[PBE] Al3Ni2 (P4/mmm, No. 123): atomic volume = 13 Å³/atom
[PBE] cubic perovskite SrNbO3 (Pm-3m), +1.5% biaxial strain in the (110) plane: atomic volume = 14 Å³/atom [experimental value: unstrained SrNbO3 (Pnma): volume = 13.07 Å³/atom (diffraction)]
[PET-OMAD-S (machine-learned potential)] Ta3AlC2 (P63/mmc): atomic volume = 13 Å³/atom [experimental value: volume = 13.18 Å³/atom (293 K, diffraction)]
[SevenNet-0 (machine-learned potential)] Ba2Hf2O5S (I4/mmm, No. 139), -2.25% uniaxial deformation along [110]: atomic volume = 16 Å³/atom
[rigid-ion Morse (force field)] alpha-quartz O2Si: atomic volume = 13 Å³/atom [experimental value: volume = 12.55 Å³/atom (diffraction)]
[PBE] GeO6Si2 (C222, No. 21): atomic volume = 15 Å³/atom
[EAM (force field)] ferrite (Fe), (001) plane strained biaxially by -3%: atomic volume = 11 Å³/atom [experimental value: unstrained Fe (Im-3m): volume = 11.76 Å³/atom (298 K, diffraction)]
[PBEsol] C3GePb3Sn (Pm, No. 6), (100) plane strained biaxially by -2%: atomic volume = 20 Å³/atom
[PBEsol] CdSb4 (P21/c): atomic volume = 31 Å³/atom
[LDA] ordered MoSe0.5Te1.5 (Imm2, No. 44), (010) plane strained biaxially by +2%: atomic volume = 24 Å³/atom
[MACE-MPA-0 (machine-learned potential)] α-MnTe: atomic volume = 24 Å³/atom [experimental value: volume = 25.08 Å³/atom (diffraction)]
[PBEsol] MgHgZnS3 (P3m1), -1.6% biaxial strain in the (0001) plane: atomic volume = 22 Å³/atom
[PET-MAD-S 1.6 (machine-learned potential)] CaF12Pt2Zn (P-1, No. 2): atomic volume = 13 Å³/atom
[PBEsol] gray tin (Sn), at 2 GPa: atomic volume = 33 Å³/atom [experimental value: Sn (Fd-3m) at ambient pressure: volume = 34.19 Å³/atom (diffraction)]
[LAK] Cd6SSe2Te3 (P3m1, No. 156): atomic volume = 33 Å³/atom
[CHGNet 0.3.0 (machine-learned potential)] MoO6Te (P4/mbm, No. 127), at 10 GPa: atomic volume = 13 Å³/atom